With PBEsol+SOC, we obtain for hcp scandium a cell volume per atom of 24 Å³ per atom. Experimentally, it has a volume of 24.97 Å³/atom (diffraction).
Calculations on orthorhombic AgThCuS3 [Cmcm, #63] (same cell size and shape as KThCuS3) with hybrid DFT (HSE06) yield a computed minimum vertical band gap of 2.782 eV.
Calculations on orthorhombic FePtNi6 [Pmm2, #25] with DFT (LDA) yield a net magnetization of 0.8 μB per atom.
Calculations on rhombohedral Ca2ZrSnO6 [R3m, #160] with DFT (PBEsol) yield a theoretical density of 4.702 g/cc, a mean nearest-neighbour distance of 2.091 Å, a lattice parameter along the a axis of 5.720 Å, a c of 14.44 Å and a ⟨dNN⟩ (Ca site, 3-fold coordination) of 2.402 Å.
With DFT (r2SCAN), we obtain for monoclinic MgZnW2O8 [P2, #3] (remark: doubtful: it includes the strain energy of another functional's geometry) an E_f of -2.4 eV/atom.
Calculations on wurtzite magnesium telluride with LDA (VWN) yield a computed band gap of 2.3 eV. As measured, it has a band gap of 3.49 eV (β, wurtzite, direct).
Calculations on tetragonal La3Sc3Tl2C2 [P-4m2, #115] (+1.5% isotropic strain within the (001) plane) with DFT (PBEsol) yield a cell volume per atom of 23 Å³ per atom.
Calculations on 1T-hafnium(IV) selenide (+1.5% isotropic strain within the (0001) plane) with DFT (LDA) yield a cell volume per atom of 24 Å³ per atom.
Calculations on RbInCu2O4 [Amm2] with DFT (PBEsol) yield an E_f of -0.7 eV/atom.
Calculations on a sheet of W3MoS7Te with PW91 yield an electron effective mass of 0.38 m_0.
Calculations on high quartz (silicon(IV) oxide) (+0.5% isotropic strain within the (0001) plane) with PBE0@PBE yield a computed minimum vertical band gap of 8.413 eV. Experimentally, unstrained SiO2 (P42/mnm) has an optical gap of 8.75 eV (single crystal, 290 K, optical absorption threshold).
With DFT (PBEsol), we obtain for trigonal ordered Mg0.5Zn0.5Se [P3m1, #156] (-0.8% isotropic strain within the (0001) plane) a cell volume per atom of 24 Å³ per atom.
With DFT (PBE), we obtain for L10 NiCu [P4/mmm] (-2.4% biaxial strain in the (001) plane) (remark: without LO-TO splitting) a highest optical phonon frequency at Γ of 274 cm⁻¹.
Calculations on LiSrGaP2 [I-4m2] (on the lattice of LiBaGaP2) with GW (G₀W₀@PBE) yield a computed band gap of 1.4 eV.
Calculations on β-trisilicon tetranitride [P6_3/m, #176] with LAK (remark: doubtful: it includes the strain energy of another functional's geometry) yield an E_f of -1.3 eV/atom. Experimentally, Si3N4 (P63/m) has a formation enthalpy of -828 kJ/mol (powder, 298.15 K, fluorine combustion calorimetry).
Calculations on rhombohedral ordered ZnS0.8Se0.2 [R3m, #160] (+2% uniaxial deformation along [0001], cell otherwise fixed) with DFT (PBEsol) yield a mean nearest-neighbour distance of 2.351 Å, a min. Se–1NN distance of 2.409 Å and a longest Se–neighbour distance in the first coordination sphere of 2.466 Å.
Calculations on rhombohedral Cs2Cd2Br3F3 [R-3m, #166] with DFT (PBEsol) yield a theoretical density of 5.217 g/cc, a mean nearest-neighbour distance of 2.679 Å, a lattice parameter along the a axis of 7.094 Å, a c of 17.25 Å and a ⟨dNN⟩ (F site, 2-fold coordination) of 2.295 Å.
With DFT (LDA), we obtain for orthorhombic Al3AsSb2 [Imm2, #44] (+0.8% isotropic strain within the (001) plane) a computed band gap of 0.9 eV.
Calculations on pyrochlore yttrium hafnate [Fd-3m, #227] (uniaxial strain ε = -1% along [110]) with DFT (PBE) (remark: doubtful: the differences between the cells may be largely numerical noise or rounding) yield an electron effective mass of 0.64 m_0.
Calculations on rhombohedral InAlO3 [R-3c, #167] with DFT (r2SCAN) yield an electron effective mass of 0.31 m_0.
With DFT (PBE), we obtain for tetragonal CsCdIBr2 [P4/mmm, #123] (same cell size and shape as CsPbIBr2) a computed band gap of 0.0 eV.
With GFN1-xTB (tight binding), we obtain for monoclinic Sn3PbGe4Si4 [Cm, #8] (+1% uniaxial deformation along [010], cell otherwise fixed) a strain energy of 0.832 meV per atom and an applied uniaxial stress (σ > 0 for tension) of 0.954 GPa.
With DFT (r2SCAN), we obtain for orthorhombic NiZnSn8 [C222, #21] (-0.75% isotropic strain within the (100) plane) (remark: doubtful) an average DOS within approximately ±0.2 eV of the Fermi level of 0.467 states/eV per atom.
Calculations on hexagonal Mn2CoPdGe2 [P-6m2, #187] with DFT (PBEsol) yield an average DOS within approximately ±0.2 eV of the Fermi level of 0.749 states/eV per atom, a spin polarization ratio near the Fermi energy of -15.64 % and a largest on-site spin moment of 2.744 μ_B.
With r²SCAN+rVV10, we obtain for Ta2Nb2MoC5 [Imm2] an average DOS within approximately ±0.2 eV of the Fermi level of 0.412 states/eV per atom.
Calculations on hexagonal Y4As2Te3 [P-6m2, #187] with MACE-MPA-0+D3(BJ) (machine-learned potential) yield an E_f of -0.9 eV/atom.
Calculations on NbReS2Te2 [P-6m2] (at 1 GPa) with PBE+D3(BJ) yield a volumetric strain of -2.072 %.
With DFT (PBE), we obtain for monoclinic ordered Ge0.5Si2.5N4 [Pm, #6] (uniaxial strain ε = -1% along [100]) a lattice parameter along the a axis of 7.640 Å, a unit-cell edge length b of 2.958 Å, a c of 7.747 Å, a theoretical density of 3.540 g/cc, a mean nearest-neighbour distance of 1.747 Å and a min. N–1NN distance of 1.725 Å.
Calculations on tetragonal TiNiSi2 [P4/mmm, #123] with DFT (PBE) yield an E_f of -0.5 eV/atom.
With DFT (LDA), we obtain for rhombohedral InGaAsSb [R3m, #160] (-2% isotropic strain within the (0001) plane) a cell volume per atom of 27 Å³ per atom.
Calculations on orthorhombic PNbSe4 [Cmmm, #65] with PET-MAD-S 1.6 (machine-learned potential) yield a cell volume per atom of 23 Å³ per atom.
Calculations on cubic Zn3P2 (trizinc diphosphide) [Ia-3, #206] with PET-OMat-S (machine-learned potential) yield a cell volume per atom of 19 Å³ per atom. In experiments on Zn3P2 (P42/nmc), the volume is 18.59 Å³/atom (diffraction).